First-principles data

Calculations on CrLaKO3 (space group C2, No. 5) (biaxial ε_∥ = +2.4%, (001) plane) with HSE06 yield a net spin moment of 0.00 μB/atom.
Calculations on As2Te2Se (space group R3m, No. 160) with SevenNet-l3i5+D3(BJ) (machine-learned potential) yield a softest optical mode frequency at q = 0 (negative if unstable) of -43.49 1/cm.
With PBEsol, we obtain for rock-salt indium(III) phosphide (space group Fm-3m, No. 225) a density of electronic states g(E) within roughly 0.2 eV on either side of the Fermi level of 0.528 states/eV per atom, a mean magnitude of the group velocity on the Fermi surface of 7.351 10⁵ m/s, a Hill shear modulus of 39.76 GPa, a Hill-averaged Young's modulus of 103.2 GPa, a stiffness matrix element C11 of 169.1 GPa and a stiffness matrix element C12 of 42.82 GPa. In experiments on InP (F-43m), the shear modulus is 34.3 GPa (isotropic average of measured elastic constants) and the Young's modulus is 89 GPa.
Calculations on WTiN2 (space group P4/mmm, No. 123) (same cell size and shape as TiNbN2) with PBE (remark: doubtful) yield a mean magnitude of the group velocity on the Fermi surface of 6.144 10⁵ m/s.
Calculations on B2 LaMg ((001) biaxial strain, ε_∥ = -3%, ε_⊥ = 0) with PBE yield a softest optical mode frequency at q = 0 (negative if unstable) of 209.7 1/cm.
With TPSS, we obtain for ordered Sn0.5Ge0.5Pb3 (space group P-42m, No. 111) (biaxial ε_∥ = +0.75%, (001) plane) a computed bandgap of 0.00 eV.
Calculations on RuWN2 (space group Pmm2, No. 25) with PET-OMat-S (machine-learned potential) yield a softest optical mode frequency at q = 0 (negative if unstable) of -133.9 1/cm.
With PBE+D3(BJ), we obtain for CdSnPBi (space group R3m, No. 160) a Hill shear modulus of 11.52 GPa, a Hill-averaged Young's modulus of 31.51 GPa, a stiffness matrix element C11 of 77.06 GPa, a stiffness matrix element C12 of 36.67 GPa, a stiffness matrix element C13 of 17.66 GPa and a stiffness matrix element C33 of 65.22 GPa.
Calculations on carbon (C) (space group R-3m, No. 166) (initially R-3m, polymorph 2) with rVV10 yield a crystal density of 2.195 g/cc, a mean NN distance of 1.426 Å, a lattice constant a of 2.470 Å, a cell length c of 20.63 Å and a shortest distance between carbon and a neighbouring atom of 1.426 Å. As measured, C (graphite, P63/mmc) has a density of 2.267 g/cm³ (288 K, natural mineral).
Calculations on LaAu3 (space group Fm-3m, No. 225) with PBE yield a ΔH_f of -0.68 eV/atom.
With PBE+D3(BJ), we obtain for ordered WSe1.25Te0.75 (space group P3m1, No. 156) (biaxial ε_∥ = +0.75%, (0001) plane) a ΔE vs. the undeformed cell of 1.443 meV atom⁻¹ and a half-trace of the in-plane stress tensor (compression negative) of 1.470 GPa.
Calculations on PbSi6C7 (space group I-4m2) with GFN1-xTB (tight binding) (remark: doubtful) yield an effective mass of electrons of 0.50 m_0.
Calculations on Li3SbO4 (space group Pmn21) with RPBE yield a mean atomic volume of 12.8 Å³/atom. When Li3SbO4 (P2/c) is measured, the volume is 9.49 Å³/atom (293 K, diffraction).
Calculations on rock-salt magnesia with PBEsol (remark: doubtful) yield a bulk modulus B_0 of 158 GPa. Experiment gives MgO (Fm-3m) a bulk modulus of 160 GPa (periclase, single crystal, 298 K, adiabatic).
With PBEsol, we obtain for diindium pentatelluride (In2Te5) (space group I4/m, No. 87) (remark: doubtful) a static relative permittivity of 24.6.
With MACE-MPA-0 (machine-learned potential), we obtain for a sheet of niobium diselenide (NbSe2) (+3.6% in-plane biaxial strain) a ΔE vs. the undeformed cell of 27.73 meV atom⁻¹ and an average in-plane stress (tensile positive) of 3.566 N/m.